First-principles data

## Al1 S1 Si1 [R-3m], +1.5% biaxial strain in the (0001) plane
MACE-MPA-0+D3(BJ) (machine-learned potential) results
average volume per atom: 21 Å3/atom

## TiWGe [P4/nmm]
DFT-r2SCAN results
average volume per atom: 15 Å3/atom

## wurtzite CdS [P63mc], +1.5% biaxial strain in the (0001) plane
DFT (LDA) results
average volume per atom: 24 Å3/atom
measured: unstrained CdS (P63mc): volume = 25.12 Å³/atom (diffraction)

## As2 Ca1 Cu2 La1 [P-3m1]
DFT-PBEsol results
average volume per atom: 20 Å3/atom

## BaMgPO4F [C2/c]
TM results
average volume per atom: 13 Å3/atom

## Co2 Ga1 V1 [Fm-3m]
DFT-PBEsol results
average volume per atom: 11 Å3/atom
measured: volume = 12.08 Å³/atom (diffraction)

## Au2AgZn [P4/mmm]
r2SCAN+D3(BJ)-ATM results
average volume per atom: 16 Å3/atom

## Ni1 Ta2 Ti3 [R-3m]
DFT-r2SCAN results
average volume per atom: 16 Å3/atom

## Be3 Cd1 S3 Se1 [Pmm2], -3% uniaxial strain along [100]
DFT (LDA) results
average volume per atom: 16 Å3/atom

## TaWSi2C4 [P3m1]
DFT-r2SCAN results
average volume per atom: 12 Å3/atom

## hcp hafnium [P63/mmc], +1% biaxial strain in the (10-10) plane
optB88-vdW results
average volume per atom: 22 Å3/atom
measured: unstrained Hf (P63/mmc): volume = 22.38 Å³/atom (diffraction)

## Ag1 P1 Sr1 [P63/mmc]
revTPSS results
average volume per atom: 23 Å3/atom
measured: volume = 23.09 Å³/atom (diffraction)

## In1 Nb2 Rh2 [I4/mmm]
DFT-PBEsol results
average volume per atom: 17 Å3/atom

## Zr2LiS4 [P2/m]
MACE-MPA-0 (machine-learned potential) results
average volume per atom: 21 Å3/atom

## SrSnO3 [Imma]
DFT-r2SCAN results
average volume per atom: 13 Å3/atom
measured: SrSnO3 (Pnma): volume = 13.07 Å³/atom (diffraction)

## Hg2 P4 Pb1 Sn1 [I-4]
r2SCAN+SOC results
average volume per atom: 26 Å3/atom